Simulation summary

| Formula | Space group | System | Method | Result | lab value |
|---|---|---|---|---|---|
| SRO (SrRuO3) | Pnma, #62 | - | DFT-r2SCAN | maximum local magnetic moment 1.13 Bohr magnetons; magnetic polarization J 0.38 T; absolute DOS spin polarization at EF 100 %; energy of the lowest non-ferromagnetic order relative to the ferromagnetic state 81 meV per magnetic atom | ordered moment 1.4 μB (for Ru, neutron powder diffraction), saturation magnetisation 0.25 T (orthorhombic, 0 K) |
| SnIrTa | F-43m, #216 | - | DFT-HSE06 | calculated bandgap 1.61 eV | optical gap 2.4 eV (diffuse reflectance) |
| pyrochlore lutetium pyrogermanate | Fd-3m, #227 | Cl_{i} | r2SCAN, against HSE06's band edges | donor CTL below the CB minimum 2.74 eV; acceptor charge transition level referenced to the VBM 2.56 eV; trap depth of the deepest defect level, relative to the nearest band edge 2.56 eV | - |
| Al5BeZn5Mg4Li4NaTe20 (245) | P1, #1 | - | DFT-r2SCAN | surface energy 0.35 J/m^2 | - |
| MgZnS2 | P-4m2 | - | derived from r2SCAN, and from the RPA on the lowest face (on RPBE's orbitals, with r2SCAN's relaxation) | KIc (Griffith, RPA) 0.3 MPa √m | - |
| Zn6Sc2SrNa | R3m, #160 | - | r2SCAN+rVV10 | heat of formation -0.27 eV per atom | - |
| ZnTi2O4 | P41212 | - | DFT-r2SCAN | calculated bandgap 0.28 eV | - |
| Nb3CsO6 | P-62m, #189 | - | DFT-r2SCAN | volumetric mass density 4.89 g/cm^3; energy relative to competing phases 59 meV/atom; energy of cohesion 6.30 eV per atom | - |
| AlZnCu4 (001) | Pmmn, #59 | - | DFT-r2SCAN | surface energy 1.09 J/m^2 | - |
| SrB2Se4 | Cccm, #66 | - | DFT-r2SCAN | heat of formation -0.82 eV per atom | - |
| HfLa2O5 | Pnma, #62 | Va_{O} | the study of a defect (r2SCAN, against HSE06's band edges) | formation energy of V_O at midgap in the O-poor limit -2.26 eV | - |
| Ru7Ti6Sc (14-50) | R-3, #148 | - | DFT-r2SCAN | surface energy 2.75 J/m^2 | - |
| TlCsF3 | Fm-3m, #225 | - | r2SCAN+rVV10 | magnetic moment per atom 0.00 μ_B/atom | - |
| CuUO2Cl4 | P-1 | - | DFT-r2SCAN | heat of formation -1.86 eV per atom | - |
| ZnBaSi (001) | P4/nmm, #129 | - | DFT-r2SCAN | work function φ 1.90 eV | - |
| Nb6SnO16 | C2/c, #15 | - | DFT-r2SCAN | magnetic moment per atom 0.00 μ_B/atom | - |
| SrNiCu4 | Cmmm | (131) surface, no spin | DFT-r2SCAN | surface energy 1.27 J/m^2 | - |
| IrNiNa2O6 | R3, #146 | - | r2SCAN+U | modulus of rigidity 45 GPa; Young's modulus E 116 GPa | - |
| W2Ti2B4C3 (0001) | R-3m, #166 | - | DFT-r2SCAN | surface energy 3.80 J/m^2 | - |
| molybdenum(VI) oxide (MoO3) | C2, #5 | - | DFT-r2SCAN | compression modulus 29 GPa | - |
| ZnMg2Te3 | Cc, #9 | - | r2SCAN+rVV10 | volumetric mass density 4.35 g/cm^3; energy relative to competing phases 14 meV/atom; energy of cohesion 2.99 eV per atom | - |
| MgRu2OsGeSi3 | P-1 | - | DFT-r2SCAN | compression modulus 192 GPa | - |
| VK2SbSe2S3 | P21/m, #11 | - | r2SCAN+rVV10 | calculated bandgap 1.55 eV | - |
| Ga2BeSi2O8 | I41/acd, #142 | - | DFT-r2SCAN | magnetic moment per atom 0.00 μ_B/atom | - |
| niobium gallium carbide MAX phase (0001) | - | - | DFT-r2SCAN | surface energy 2.40 J/m^2 | - |
| CaSrNCl | P21/m, #11 | - | r2SCAN+rVV10 | modulus of rigidity 37 GPa; Young's modulus E 93 GPa | - |
| LaNiO3 | R-3c | (11-20) surface | DFT-r2SCAN | work function φ 5.71 eV | - |
| CoBaSi3O9 | P-6c2, #188 | - | DFT-r2SCAN | mean atomic volume 12.7 Å³/atom | - |
| TaZrSi2AsS | P4/nmm, #129 | - | DFT-r2SCAN | volumetric mass density 7.26 g/cm^3; energy relative to competing phases 8 meV/atom; energy of cohesion 5.74 eV per atom; electronic density of states at the Fermi level N(EF) 0.19 per eV per atom | - |
| ZrHgO3 | R-3c, #167 | - | DFT-r2SCAN | compression modulus 181 GPa | - |
| Ga15InN16 | I-43m, #217 | - | DFT-r2SCAN | heat of formation -0.60 eV per atom | - |
| Ta6In3C4 | P-6m2 | (0001) surface | DFT-PBEsol | surface energy 1.00 J/m^2 | - |